Calculated properties

Zr3TiN4O2 (Amm2) by DFT-PBEsol (remark: doubtful: it relaxed to a cell whose proportions differ from the given one's by over 8%) → polycrystalline longitudinal sound velocity 7.191 km s⁻¹, polycrystalline transverse sound velocity 3.091 km s⁻¹, Θ_D (elastic) 407.5 K
rock-salt calcium monotelluride by PET-OMAD-S (machine-learned potential) → polycrystalline longitudinal sound velocity 4.128 km s⁻¹, polycrystalline transverse sound velocity 2.395 km s⁻¹, Θ_D (elastic) 251.5 K
fluorite-type cobalt disilicide by DFT-PBEsol → polycrystalline longitudinal sound velocity 7.729 km s⁻¹, polycrystalline transverse sound velocity 4.004 km s⁻¹, Θ_D (elastic) 575.1 K; vs expt.: Debye temperature 520 K (calorimetric, low-temperature specific heat)
BaCaSeS (P1) by DFT-PBEsol → polycrystalline longitudinal sound velocity 4.524 km s⁻¹, polycrystalline transverse sound velocity 2.596 km s⁻¹, Θ_D (elastic) 281.6 K
Sc2Te2Se (Cc) by DFT-PBEsol → polycrystalline longitudinal sound velocity 4.187 km s⁻¹, polycrystalline transverse sound velocity 2.207 km s⁻¹, Θ_D (elastic) 244.1 K
Sc2TeSe (R3m) by DFT-PBEsol → polycrystalline longitudinal sound velocity 5.083 km s⁻¹, polycrystalline transverse sound velocity 2.925 km s⁻¹, Θ_D (elastic) 346.2 K
FePt2Cd (P4/mmm) by DFT-PBEsol → polycrystalline longitudinal sound velocity 4.326 km s⁻¹, polycrystalline transverse sound velocity 2.169 km s⁻¹, Θ_D (elastic) 293.5 K
Mg3ZrIr4 (Im-3m) by PET-OMat-S (machine-learned potential) → polycrystalline longitudinal sound velocity 4.657 km s⁻¹, polycrystalline transverse sound velocity 2.539 km s⁻¹, Θ_D (elastic) 335.8 K
Mo6PtCu (Pm-3) by EAM (force field) → polycrystalline longitudinal sound velocity 5.706 km s⁻¹, polycrystalline transverse sound velocity 3.014 km s⁻¹, Θ_D (elastic) 400.4 K
MnSi (manganese silicide) (Pm-3m) by PET-OMAD-S (machine-learned potential) → polycrystalline longitudinal sound velocity 7.504 km s⁻¹, polycrystalline transverse sound velocity 3.914 km s⁻¹, Θ_D (elastic) 593.5 K; vs expt.: MnSi (P213): Debye temperature 660 K (single crystal, from elastic constants, from measured low-temperature elastic constants)
CuAg7Ge (Imm2) by DFT-PBEsol → polycrystalline longitudinal sound velocity 3.912 km s⁻¹, polycrystalline transverse sound velocity 1.676 km s⁻¹, Θ_D (elastic) 223.2 K
ZnCd2HgS4 (P-42m) by DFT-PBEsol → polycrystalline longitudinal sound velocity 4.092 km s⁻¹, polycrystalline transverse sound velocity 1.923 km s⁻¹, Θ_D (elastic) 225.5 K
Cs2Rb2Au2HCl (P2/m) by HISS → polycrystalline longitudinal sound velocity 2.003 km s⁻¹, polycrystalline transverse sound velocity 1.118 km s⁻¹, Θ_D (elastic) 107.4 K
Sc3Ir3Co3Al2In (Imm2) by DFT-PBEsol → polycrystalline longitudinal sound velocity 5.451 km s⁻¹, polycrystalline transverse sound velocity 3.002 km s⁻¹, Θ_D (elastic) 409.5 K
Sr2AgGa (Fm-3m) by MACE-MPA-0 (machine-learned potential) → polycrystalline longitudinal sound velocity 3.316 km s⁻¹, polycrystalline transverse sound velocity 1.973 km s⁻¹, Θ_D (elastic) 206.8 K
NbV2 (Fd-3m) by PET-OMat-S (machine-learned potential) → polycrystalline longitudinal sound velocity 5.589 km s⁻¹, polycrystalline transverse sound velocity 2.358 km s⁻¹, Θ_D (elastic) 319.8 K